Simulation summary

| Compound | Symmetry | System | Method | Remark | Result | experiment |
|---|---|---|---|---|---|---|
| La2Hf2O5Se2 | I4/mmm | at 600 K | r²SCAN | - | lattice thermal conductivity within one 100 nm grain (a) 3.9 W/(m K); lattice thermal conductivity within one 100 nm grain (b) 3.9 W/(m K); lattice thermal conductivity within one 100 nm grain (c) 1.1 W/(m K) | - |
| Sr3Bi2Te2S4 | R-3m | at 600 K | r²SCAN+rVV10 | - | median free path (heat carriers) 12 nm; median speed (heat carriers) 1.6 km/s; median lifetime (heat carriers) 8.5 ps | - |
| PdTeI2 | P-1 | hole carriers | r²SCAN + spin-orbit coupling | The undoped crystal's own electrons and holes change the coefficient by 10 μV/K or more up to 10¹⁸ per cm³ at 300 K, up to 10²⁰ at 600 K and up to 10²⁰ at 900 K, and the second set's often at heavier doping and lower temperature too. Those values, of which some even have their sign reversed, hang on the gap, and on giving electrons and holes the same relaxation time. r2SCAN usually makes a gap too narrow. HSE06 gives these bands a gap of 0.49 eV | Seebeck coefficient at 300 K (doping 1e+18 per cm³) 172 μV/K; Seebeck coefficient at 300 K (doping 1e+19 per cm³) 294 μV/K; Seebeck coefficient at 300 K (doping 1e+20 per cm³) 132 μV/K; Seebeck coefficient at 300 K (doping 1e+21 per cm³) 64 μV/K | - |
| Sr2Hf3O8 | C2/m | n-type carriers | HSE06 + spin-orbit coupling | - | Seebeck coefficient at 300 K (doping 1e+18 per cm³) -577 μV/K; Seebeck coefficient at 300 K (doping 1e+19 per cm³) -380 μV/K; Seebeck coefficient at 300 K (doping 1e+20 per cm³) -192 μV/K; Seebeck coefficient at 300 K (doping 1e+21 per cm³) -58 μV/K | - |
| 3R-MoSe2 | R3m | - | r²SCAN+rVV10 | - | isochoric specific heat at 298 K 0.269 J/(g K) | - |
| Ni2AuGe4 | R-3m | - | r²SCAN | - | phonon-limited resistivity at 300 K 14.0 μΩ cm | - |
| LiMg2RuH7 | P63/mmc | hole carriers | r²SCAN + spin-orbit coupling | The holes are so heavy that they may hop rather than move in bands, which the calculation assumes | Seebeck coefficient at 300 K (doping 1e+18 per cm³) 766 μV/K; Seebeck coefficient at 300 K (doping 1e+19 per cm³) 567 μV/K; Seebeck coefficient at 300 K (doping 1e+20 per cm³) 370 μV/K; Seebeck coefficient at 300 K (doping 1e+21 per cm³) 180 μV/K | - |
| Sr2InTaO6 | P21/c | - | r²SCAN | - | nearest neighbours (Ta–O) 1.99 Å; nearest neighbours (In–O) 2.15 Å; nearest neighbours (Sr–O) 2.52 Å | - |
| TlGdTe2 | R-3m | at 300 K | r²SCAN+rVV10 | - | lattice thermal conductivity (a) 1.4 W/(m K); lattice thermal conductivity (b) 1.4 W/(m K); lattice thermal conductivity (c) 1.2 W/(m K) | thermal conductivity 0.3 W/(m K) (α-NaFeO2 type, lattice part), thermal conductivity 0.5 W/(m K) (298 K, approximate value) |
| CaLaAlO4 | I4mm | - | r²SCAN | signs depend on the cell's orientation | electrons' part of the Pockels coefficient (r33) -0.48 pm/V; electrons' part of the Pockels coefficient (r51) 0.41 pm/V; electrons' part of the Pockels coefficient (r13) 0.42 pm/V | - |
| La7Ni3 | P63mc | - | r²SCAN | - | rms displacement along one axis at 0 K (La) 0.046 Å; rms displacement along one axis at 0 K (Ni) 0.059 Å | - |
| NaMgBO3 | C2/c | n-type carriers | r²SCAN + spin-orbit coupling | - | Seebeck coefficient at 900 K (doping 1e+18 per cm³) -542 μV/K; Seebeck coefficient at 900 K (doping 1e+19 per cm³) -346 μV/K; Seebeck coefficient at 900 K (doping 1e+20 per cm³) -162 μV/K | - |
| Ca2AgScTe4 | P2/m | - | HSE06 + spin-orbit coupling | - | undoped conductivity over relaxation time (best conducting, 600 K) 0.0060 ×10¹⁸ per Ω m s; undoped conductivity over relaxation time (best conducting, 900 K) 0.13 ×10¹⁸ per Ω m s; undoped conductivity over relaxation time (second, 600 K) 0.0030 ×10¹⁸ per Ω m s; undoped conductivity over relaxation time (second, 900 K) 0.065 ×10¹⁸ per Ω m s; undoped conductivity over relaxation time (third, 600 K) 0.00063 ×10¹⁸ per Ω m s; undoped conductivity over relaxation time (third, 900 K) 0.013 ×10¹⁸ per Ω m s | - |
| Cu2HgSiTeS3 | Cm | n-type carriers | r²SCAN + spin-orbit coupling | The undoped crystal's own electrons and holes change the coefficient by 10 μV/K or more up to 10¹⁸ per cm³ at 600 K and up to 10¹⁹ at 900 K, and the second set's often at heavier doping and lower temperature too. Those values hang on the gap, and on giving electrons and holes the same relaxation time. r2SCAN usually makes a gap too narrow. HSE06 gives these bands a gap of 1.21 eV | Seebeck coefficient at 300 K (doping 1e+18 per cm³) -332 μV/K; Seebeck coefficient at 300 K (doping 1e+19 per cm³) -168 μV/K; Seebeck coefficient at 300 K (doping 1e+20 per cm³) -59 μV/K | - |
| CsDyCdTe3 | Cmcm | - | r²SCAN+rVV10 | - | mean on site force constant (Cs) 24 N/m; mean on site force constant (Dy) 85 N/m; mean on site force constant (Cd) 83 N/m; mean on site force constant (Te) 82 N/m | - |
| ZnTaO3F | P-1 | - | r²SCAN | - | volume 12.7 Å³/atom | - |
| Ba3SiO | Pnma | - | r²SCAN + spin-orbit coupling | The undoped crystal's own electrons and holes change the coefficient by 10 μV/K or more up to 10¹⁹ per cm³ at 600 K and up to 10²⁰ at 900 K, and the second set's often at heavier doping and lower temperature too. Those values, of which some even have their sign reversed, hang on the gap, and on giving electrons and holes the same relaxation time. r2SCAN usually makes a gap too narrow. HSE06 gives these bands a gap of 0.60 eV | undoped Seebeck coefficient (300 K) -163 μV/K; undoped Seebeck coefficient (600 K) -37 μV/K; undoped Seebeck coefficient (900 K) -18 μV/K | - |
| C15 CaPd2 | Fd-3m | - | r²SCAN | - | resistivity rise at 300 K 0.35 % per K; resistivity at 77 K 4.1 μΩ cm; resistivity of 8nm wire along best of three axes at 300 K 42 μΩ cm; current weighted mean free path at 300 K 8.8 nm; Drude lifetime at 300 K 16 fs; electronic thermal conductivity by Wiedemann Franz at 300 K 36 W/(m K) | - |
| Sr(OH)2 | Pnma | holes | HSE06 + spin-orbit coupling | - | Seebeck coefficient at 300 K (doping 1e+18 per cm³) 716 μV/K; Seebeck coefficient at 300 K (doping 1e+19 per cm³) 518 μV/K; Seebeck coefficient at 300 K (doping 1e+20 per cm³) 320 μV/K; Seebeck coefficient at 300 K (doping 1e+21 per cm³) 129 μV/K | - |
| ordered CaZr0.5Ti0.5GeO5 | P-1 | for T = 300 K | r²SCAN | - | lattice thermal conductivity within one 100 nm grain (a) 2.6 W/(m K); lattice thermal conductivity within one 100 nm grain (b) 2.9 W/(m K); lattice thermal conductivity within one 100 nm grain (c) 2.5 W/(m K) | - |
| BaBiAsO6 | P312 | for T = 300 K | r²SCAN | - | frequency below which heat is carried in 100 nm grains (50%) 62 cm-1; frequency below which heat is carried in 100 nm grains (90%) 161 cm-1 | - |
| smithsonite (ZnCO3) | - | hole carriers | r²SCAN + spin-orbit coupling | - | Seebeck coefficient at 900 K (doping 1e+18 per cm³) 842 μV/K; Seebeck coefficient at 900 K (doping 1e+19 per cm³) 644 μV/K; Seebeck coefficient at 900 K (doping 1e+20 per cm³) 445 μV/K; Seebeck coefficient at 900 K (doping 1e+21 per cm³) 248 μV/K | - |
| K2VBr2F4 | Fmmm | - | r²SCAN+U | - | highest phonon frequency 655 cm-1; highest longitudinal phonon frequency at gamma 655 cm-1; mean phonon frequency 203 cm-1; Debye temperature of the mean phonon frequency 390 K; widest phonon gap 181 cm-1; zero point energy 37.8 meV/atom | - |
| C10H14N8NiO2 | C2/m | - | r²SCAN+rVV10 | has imaginary modes; without LO-TO splitting | highest zone-center phonon frequency 3168 cm-1 | - |
| MgGa2Te4 | R-3m | for T = 600 K | r²SCAN+rVV10 | - | lattice thermal conductivity within one 100 nm grain (a) 2.1 W/(m K); lattice thermal conductivity within one 100 nm grain (b) 2.1 W/(m K); lattice thermal conductivity within one 100 nm grain (c) 0.35 W/(m K) | - |
| CdSb-type ZnSb | - | for T = 300 K | r²SCAN | - | lattice thermal conductivity (a) 2.2 W/(m K); lattice thermal conductivity (b) 2.8 W/(m K); lattice thermal conductivity (c) 2.7 W/(m K) | thermal conductivity 1.79 W/(m K) (polycrystal, 295 K, less the electrons' part, laser flash with Dulong-Petit heat capacity), thermal conductivity 0.03 W/(cm K) (298 K, conductivity 556 S/cm) |
| MgBe2S3 | Cc | - | r²SCAN | signs depend on the cell's orientation | piezoelectric stress coefficient (e31) -0.02 C/m²; piezoelectric stress coefficient (e32) 0.02 C/m²; piezoelectric stress coefficient (e33) -0.12 C/m²; piezoelectric stress coefficient (e35) -0.06 C/m² | - |
| BaV2(P2O7)2 | P-1 | - | r²SCAN+U | - | rms displacement along one axis at 298 K (Ba) 0.114 Å; rms displacement along one axis at 298 K (V) 0.068 Å; rms displacement along one axis at 298 K (P) 0.071 Å; rms displacement along one axis at 298 K (O) 0.094 Å | - |
| CaSnTeO6 | P-31c | hole carriers | r²SCAN + spin-orbit coupling | - | Seebeck coefficient at 300 K (doping 1e+18 per cm³) 733 μV/K; Seebeck coefficient at 300 K (doping 1e+19 per cm³) 535 μV/K; Seebeck coefficient at 300 K (doping 1e+20 per cm³) 338 μV/K; Seebeck coefficient at 300 K (doping 1e+21 per cm³) 154 μV/K | - |
| rhombohedral SnTe | - | - | r²SCAN+rVV10 | without LO-TO splitting | highest zone-center phonon frequency 62 cm-1 | SnTe (rock salt, Fm-3m): zone-centre TO phonon 3.2 meV, or 25.8 cm⁻¹ (4 K) |
| GdBiO4 | C2/c | at 600 K | r²SCAN | - | lattice thermal conductivity within one 100 nm grain (a) 2.4 W/(m K); lattice thermal conductivity within one 100 nm grain (b) 1.6 W/(m K); lattice thermal conductivity within one 100 nm grain (c) 2.2 W/(m K) | - |
| BaCo3O6 | C2/m | for T = 600 K | r²SCAN+U | - | lattice thermal conductivity (a) 18 W/(m K); lattice thermal conductivity (b) 17 W/(m K); lattice thermal conductivity (c) 3.6 W/(m K) | - |